{"formula": "strontium copper iron boride SrCuFeB2", "sg": "I-4m2", "xc": "DFT-LDA", "remark": "doubtful: it includes the strain energy of another functional's geometry", "E_form [eV/atom]": -0.06}
{"formula": "HfScCu", "sg": "P4/nmm", "xc": "r2SCAN meta-GGA", "E_form [eV/atom]": -0.13}
{"formula": "H2K2S", "sg": "I4/mmm", "xc": "r2SCAN meta-GGA", "E_form [eV/atom]": -0.76}
{"formula": "Nb-Cu compound NbCu", "sg": "P63/mmc", "xc": "DFT-LDA", "E_form [eV/atom]": 0.58}
{"formula": "Cr-Mo compound CrMo", "sg": "Fd-3m", "xc": "r2SCAN meta-GGA", "E_form [eV/atom]": 0.25}
{"formula": "zirconium titanium oxide ZrTi2O", "sg": "Imma", "xc": "r2SCAN+D3(BJ)-ATM", "remark": "doubtful: the cells may differ in a second way, such as a distortion that only some of them made, so their differences needn't come from the stated change", "E_form [eV/atom]": -1.58}
{"formula": "platinum palladium selenide PtPdSe4", "sg": "P21/c", "xc": "r2SCAN+rVV10", "E_form [eV/atom]": -0.31}
{"formula": "manganese cobalt silver nitride MnCo2AgN", "sg": "P4/mmm", "xc": "r2SCAN+rVV10", "E_form [eV/atom]": -0.11}
{"formula": "Pt-Rh-Cd compound PtRh2Cd", "sg": "Cmmm", "xc": "HSE06 hybrid DFT", "E_form [eV/atom]": -0.09}
{"formula": "La2TeH4", "sg": "R-3m", "xc": "DFT (PBEsol)", "E_form [eV/atom]": -0.92}
{"formula": "barium magnesium silicide BaMg2Si2", "sg": "I4/mmm", "xc": "HSE06 hybrid DFT", "remark": "doubtful: it includes the strain energy of another functional's geometry", "E_form [eV/atom]": -0.38}
{"formula": "Y-Li-Zn compound Y4LiZn", "sg": "P4/mmm", "xc": "r2SCAN meta-GGA", "E_form [eV/atom]": -0.08}
{"formula": "BaCsF6FrSr", "sg": "F-43m", "xc": "AM05", "remark": "doubtful: it includes the strain energy of another functional's geometry", "E_form [eV/atom]": -3.31}
{"formula": "vanadium phosphide V3P", "sg": "Pm-3n", "xc": "DFT (PBEsol)", "E_form [eV/atom]": -0.74}
{"formula": "Al2Ga2NP2Sb", "sg": "Pmm2", "xc": "vdW-DF3-opt1", "E_form [eV/atom]": -0.38}
{"formula": "AsBi4PSSe3", "sg": "Cm", "xc": "vdW-DF-cx", "remark": "doubtful: it includes the strain energy of another functional's geometry", "E_form [eV/atom]": -0.23}
{"formula": "W-Ta-Mo compound W2TaMo3", "sg": "P2/m", "xc": "HSE06 hybrid DFT", "remark": "doubtful: it includes the strain energy of another functional's geometry", "E_form [eV/atom]": -0.07}
{"formula": "Al2NP", "sg": "R3m", "xc": "r2SCAN+rVV10", "E_form [eV/atom]": -0.85}
{"formula": "Ni-Cu-Al compound NiCu2Al", "sg": "F-43m", "xc": "vdW-DF-C09", "E_form [eV/atom]": -0.29}
{"formula": "rhombohedral FeLaO3", "xc": "DFT (PBEsol)", "remark": "doubtful", "E_form [eV/atom]": -2.48, "observed": "FeLaO3 (Pnma): formation enthalpy -1351 kJ/mol (compiled experimental thermochemistry)"}
{"formula": "InPS2Se2", "sg": "P1", "xc": "PBEsol+D3", "remark": "doubtful: it includes the strain energy of another functional's geometry", "E_form [eV/atom]": -0.36}
{"formula": "Al4P3Sb", "sg": "Pmm2", "xc": "DFT-LDA", "E_form [eV/atom]": -0.45}
{"formula": "ordered Sc0.5In0.5N", "sg": "Pmma", "xc": "rev-vdW-DF2", "E_form [eV/atom]": -0.91}
{"formula": "LiScO2", "sg": "I-42d", "xc": "DFT (PBEsol)", "E_form [eV/atom]": -2.88}